[r2SCAN] TaNb2Ni2Al7 (Cm), +3% [010] uniaxial strain: unit-cell parameter a = 13.48 Å, b = 5.555 Å, unit-cell parameter c = 4.890 Å, density ρ = 6.115 g/cc, mean NN distance = 2.643 Å, shortest bond length from Al to its first coordination sphere = 2.591 Å
[r2SCAN] Ru2Ir9Co (P4/mmm), under an applied pressure of 1.5 GPa: unit-cell parameter a = 3.818 Å, unit-cell parameter c = 11.44 Å, density ρ = 19.84 g/cc, mean NN distance = 2.684 Å, shortest bond length from Co to its first coordination sphere = 2.684 Å, longest Co–X distance (X = first-shell neighbor) = 2.700 Å
[PBE+U] Sm2MnTiO6 (P21/c): unit-cell parameter a = 5.466 Å, b = 5.782 Å, unit-cell parameter c = 9.574 Å, β angle of the conventional unit cell = 124.5 °
[r2SCAN+D3(BJ)] C8H5ClN4 (P-1): unit-cell parameter a = 3.691 Å, b = 9.877 Å, unit-cell parameter c = 11.27 Å, density ρ = 1.612 g/cc, mean NN distance = 1.218 Å [experiment: a = 3.755, b = 10.098, c = 11.314 Å (187 K, X-ray diffraction, on the paper's own axes)]
[r2SCAN] Mg3CdHfO6 (R3m): unit-cell parameter a = 3.417 Å, unit-cell parameter c = 42.91 Å, density ρ = 5.281 g/cc, mean NN distance = 1.965 Å
[r2SCAN+D3(BJ)] Hf3SSeTe4 (P3m1), under an applied pressure of 4 GPa: unit-cell parameter a = 3.772 Å, unit-cell parameter c = 18.66 Å, density ρ = 8.357 g/cc, mean NN distance = 2.723 Å, shortest bond length from S to its first coordination sphere = 2.525 Å, longest S–X distance (X = first-shell neighbor) = 2.525 Å
[r2SCAN] TiMnPtAl (F-43m): unit-cell parameter a = 6.017 Å, density ρ = 9.907 g/cc, mean NN distance = 2.605 Å
[r2SCAN] ZrInSn (Cmcm): unit-cell parameter a = 4.171 Å, b = 15.58 Å, unit-cell parameter c = 4.199 Å, density ρ = 7.903 g/cc, mean NN distance = 2.972 Å
[r2SCAN] Ti2InN MAX phase, biaxial ε_∥ = -0.8%, (10-10) plane: unit-cell parameter a = 3.080 Å, unit-cell parameter c = 13.93 Å, density ρ = 6.565 g/cc, mean NN distance = 2.306 Å, shortest bond length from Ti to its first coordination sphere = 2.090 Å, longest Ti–X distance (X = first-shell neighbor) = 2.102 Å [experiment: unstrained Ti2InN (hexagonal, P63/mmc): a = 3.07, c = 13.97 Å, density = 6.54 g/cm³ (X-ray density)]
[r2SCAN] C49 ZrSi2, under an applied pressure of 10 GPa: unit-cell parameter a = 3.620 Å, b = 14.38 Å, unit-cell parameter c = 3.606 Å, density ρ = 5.216 g/cc, mean NN distance = 2.527 Å, shortest bond length from Zr to its first coordination sphere = 2.660 Å [experiment: ZrSi2 (C49, Cmcm) at ambient pressure: density = 4.91 g/cm³ (calculated from X-ray cell); ZrSi2 (Cmcm): a = 3.72, b = 14.76, c = 3.67 Å (diffraction, on the paper's own axes)]
[r2SCAN] SnGe11Si2 (R3m), under an applied pressure of 2 GPa: unit-cell parameter a = 3.995 Å, unit-cell parameter c = 68.63 Å, density ρ = 5.113 g/cc, mean NN distance = 2.427 Å, shortest bond length from Ge to its first coordination sphere = 2.382 Å, longest Ge–X distance (X = first-shell neighbor) = 2.615 Å
[HSE06+D3] N (Cmcm): unit-cell parameter a = 4.660 Å, b = 6.186 Å, unit-cell parameter c = 5.905 Å, density ρ = 1.093 g/cc, mean NN distance = 1.102 Å, shortest bond length from N to its first coordination sphere = 1.102 Å [experiment: N (solid): density = 1.03 g/cm³ (solidified gas)]